First-principles data

Task: estimate the r2SCAN result for La2YAg in I4/mmm.
Answer: volume 30.8 Å³/atom

Task: estimate the PBEsol result for Mo2NiPt in Pmm2, #25.
Answer: volume 13.9 Å³/atom

Q: What does PBEsol0 give for AuBiTe in C2/c?
A: The theoretical band gap is 0.89 eV.

Task: estimate the PBEsol result for MnCo2B4 in Immm, #71.
Answer: longitudinal speed of sound in a polycrystal 8.794 km/s, transverse speed of sound in a polycrystal 4.917 km/s and elastic Debye temperature 833.9 K

Q: What does MACE-MPA-0 (machine-learned potential) give for Mn3FeNi2 in P4/mmm, #123?
A: The volume is 12.3 Å³/atom.

Q: What does rVV10 give for C4Cl3CoO4Si in R3, #146?
A: The theoretical band gap is 3.38 eV.

Q: What does PBEsol give for Sn6SiO8 in F-43m, #216 (remark: doubtful)?
A: The hole mass (harmonic mean over directions) is 1.486 m_e.

Q: What does PBEsol give for AuGaSnSe4 in I-4, #82?
A: The formation energy is -0.32 eV/atom.

Task: estimate the HSE06 result for Ce5P4S in Immm, #71.
Answer: theoretical band gap 0.00 eV

Q: What does PET-OMAD-S (machine-learned potential) give for SrCaSnGeSe4 in P2/m, #10?
A: The volume is 26.3 Å³/atom.

Q: What does HSE06 give for Pb2Sn2HgS5 in R3m, #160?
A: The theoretical smallest direct gap is 0.503 eV.

Q: What does PBEsol give for RhAgCu6 in Pmm2, #25?
A: The density is 9.913 g/cm³, the mean distance to the nearest neighbour is 2.550 Å, the lattice constant a is 2.632 Å, the lattice constant b is 8.481 Å, the lattice constant c is 4.443 Å and the mean distance from the Rh site to its 12 nearest neighbours is 2.587 Å.

Q: What does MVS give for CO2 in P42/mnm (at 1.5 GPa)?
A: The electron effective mass is 0.72 m_e.

Task: estimate the SevenNet-l3i5+D3(BJ) (machine-learned potential) result for C20H12Br2N4O4 in Cc, #9.
Answer: formation energy -0.17 eV/atom

Task: estimate the HSE06+D3(BJ) result for C2H7N3O2 in P-1.
Answer: electron effective mass 3.28 m_e

Task: estimate the PBEsol+D3 result for C6H12N2O4 in P-1, #2.
Answer: theoretical band gap 3.08 eV

Task: estimate the HLE17 result for ZrSn2S4Se2 in C2/m (+3% biaxial strain in the (001) plane, other dimensions held).
Answer: theoretical smallest direct gap 0.641 eV

Task: estimate the LDA result for TiRu2Ni in P4/mmm, #123 (remark: without LO-TO splitting).
Answer: highest zone-center phonon 269 cm-1

Q: What does PET-OMat-S (machine-learned potential) give for Zr3Ni4Ge4 in Immm, #71?
A: The formation energy is -0.73 eV/atom.

Task: estimate the PBEsol result for a freestanding sheet of BiSb3SeTe5 (uniaxial strain ε_yy = +2%, y in-plane and ⊥ shortest lattice vector).
Answer: hole mass (harmonic mean over directions) 0.404 m_e, energy relative to the unstrained cell 2.148 meV/atom and uniaxial stress, positive in tension 1.109 N/m

Task: estimate the r2SCAN result for ZrTiAs2Se2 in C2/c.
Answer: density 6.371 g/cm³, mean distance to the nearest neighbour 2.602 Å, lattice constant a 6.300 Å, lattice constant b 12.53 Å, lattice constant c 6.290 Å and β of the conventional cell 110.2 °

Q: What does r2SCAN give for SnGe4C in P3m1, #156?
A: The density is 5.521 g/cm³, the mean distance to the nearest neighbour is 2.270 Å, the lattice constant a is 3.884 Å, the lattice constant c is 9.697 Å and the mean distance from the C site to its 4 nearest neighbours is 2.225 Å.

Q: What does PBEsol give for InGaAl4As4P2 in Cm, #8?
A: The onset of strong absorption (10 per μm) is 2.439 eV, the reflectance at 589 nm is 34.74 %, the refractive index at 589 nm is 3.860, the extinction coefficient at 589 nm is 0.203, the refractive index at 193 nm is 1.136 and the extinction coefficient at 193 nm is 2.579.

Q: What does MS1 give for L10 CoNi (initial structure: P4/mmm)?
A: The magnetic moment is 1.21 μB/atom.
As measured, CoNi (alloy, Fm-3m) has a saturation moment per atom of 1.235 μB (magnetic induction).